DFT results

F6 K2 Ti1 (P-3m1), Ba replacing K, 1 in 6 / GGA-PBE / calculated width of the largest electronic gap close to E_F 4.965 eV / calculated HOMO-LUMO energy gap ΔE_HL 0.000 eV
C1 Ge3 Pb2 Si1 Sn1(010) (Amm2), 12.4 Å film / GGA-PBEsol / mean nearest-neighbour distance 2.361 Å / geometric slab thickness excluding atomic radii 13.05 Å / closest atom–atom distance 2.269 Å
Be2 Ca1 Ge2 (P4/nmm), neutral Ca self-interstitial, 30-atom cell / GGA-PBE / near-Fermi-level density of states (DOS, window half-width ≈ 0.4 eV) 0.164 states/eV per atom
Cl1 Na3 O1 (Pm-3m) / r²SCAN / electron effective mass m* 0.38 m0
Mo1 N3 Ta1 W1 (P3m1), Bi replacing Ta, 1 in 4 / r²SCAN (remark: doubtful: the cell isn't fully relaxed) / near-Fermi-level density of states (DOS, window half-width ≈ 0.4 eV) 0.447 states/eV per atom
Mo3 Se8 W1 (Pmm2), neutral Mo-on-Se antisite (site 1 of 4), 24-atom cell / r²SCAN (remark: doubtful) / net spin magnetic moment per cell 2 μ_B
Au1 Co1 Mn2 (P4/mmm) / GGA-PBEsol (remark: not the ground state) / softest optical mode frequency at q = 0 (negative if unstable) 123.2 1/cm
1T-HfS2 (P-3m1), sheet, 2 layers / PBE+D3(BJ) / E_vac − E_CBM 5.18 eV
Al2 N6 Sc3 Y1 (P3m1), C replacing N (site 5 of 6), 5.56% C / GGA-PBE (remark: doubtful) / net spin magnetic moment per cell 0.092 μ_B / maximum local spin moment 0.027 μ_B
O4 Ti1 Zr1(100) (I-4m2), 5.8 Å film / GGA-PBE / E_vac − E_CBM 3.88 eV
C1 Ga2 O1(11-20) (R3m), 9.9 Å film / r²SCAN / E_vac − E_VBM 4.58 eV
Ge1 Sn1 (P-3m1) / GGA-PBEsol / a-axis lattice constant 4.285 Å / unit-cell edge length c 7.205 Å / mass per unit volume 5.548 g cm⁻³ / mean nearest-neighbour distance 2.612 Å / closest contact distance among atoms other than hydrogen 2.573 Å
Al1 Ga1 O3(11-20) (R3c), 9.8 Å film / GGA-PBE / E_vac − E_VBM 7.07 eV
InGaSSe (R3m), sheet, 3 layers / HSE06@PBE / E_vac − E_VBM 6.04 eV
NiPt (R-3m), (11-20) surface, 8.1 Å film / GGA-PBE / near-Fermi-level density of states (DOS, window half-width ≈ 0.2 eV) 1.651 states/eV per atom / spin polarisation in the vicinity of the Fermi level -63.87 % / maximum local spin moment 0.919 μ_B
Te2 Zr1 (P-3m1) / LDA / V/N 28.5 Å³/atom
Li3N (P6/mmm) / GGA-PBEsol / V/N 10.8 Å³/atom [expt.: volume 11.36 Å³/atom (diffraction)]
ZrO2 (P42/nmc), (100) surface, 3.6 Å film / LAK / E_vac − E_VBM 6.47 eV
Ag1 Au1 (R-3m), Zn replacing Au, 12.5% Zn / GGA-PBE / a-axis lattice constant 2.933 Å / unit-cell edge length c 14.30 Å / average nearest-neighbor distance at the 12-coordinate dopant site 2.912 Å / ΔV_atom/V_atom -1.101 %
Mo2 Nb2 W1(0001) (R-3m), 13.8 Å film / r²SCAN (remark: doubtful: it includes the strain energy of another functional's geometry) / surface energy 3.49 J m-2
Nb1 Ta1 W12 (Cmmm) / PET-OMAD-S (machine-learned potential) / formation energy per atom -0.02 eV/atom
cubic Laves phase CaAl2, neutral Ca vacancy, 24-atom cell, Ca-rich / r²SCAN / formation energy 2.24 eV
MgBi2O6 (P42/mnm), (100) surface, 9.7 Å film / LDA / E_vac − E_CBM 7.47 eV
InAl2As3 (I-4m2), (100) surface, 8.2 Å film / PBE+D3(BJ) / calculated band-gap energy 1.02 eV
InGa2N3 (Cmc21) / PET-OMat-S (machine-learned potential) / V/N 13.1 Å³/atom
F2 Hf1 N2 Ti1 (Pm) / GGA-PBEsol / calculated width of the largest electronic gap close to E_F 2.000 eV / calculated HOMO-LUMO energy gap ΔE_HL 2.000 eV
cotunnite-type SrH2(001), 7.2 Å film / r²SCAN / geometric slab thickness excluding atomic radii 5.819 Å / closest atom–atom distance 2.385 Å
half-Heusler ScNiSb(110), 14.9 Å film / PBE0 / E_vac − E_VBM 4.26 eV
Ge4Te3S, sheet / SCAN (remark: doubtful: it includes the strain energy of another functional's geometry) / formation energy per atom 0.01 eV/atom
1T-PtSe2, freestanding sheet, 1 layer / GGA-PBEsol / calculated E_g (direct) 1.518 eV
As3 Cl3 Cs4 (Cm) / SCAN (remark: doubtful: it includes the strain energy of another functional's geometry) / formation energy per atom -1.25 eV/atom
Fe1 O4 Sb1 (Cmmm), F replacing O (next to 1 Fe and 2 Sb), 1 in 16 / r²SCAN (remark: doubtful) / net spin magnetic moment per cell 0.111 μ_B / maximum local spin moment 3.903 μ_B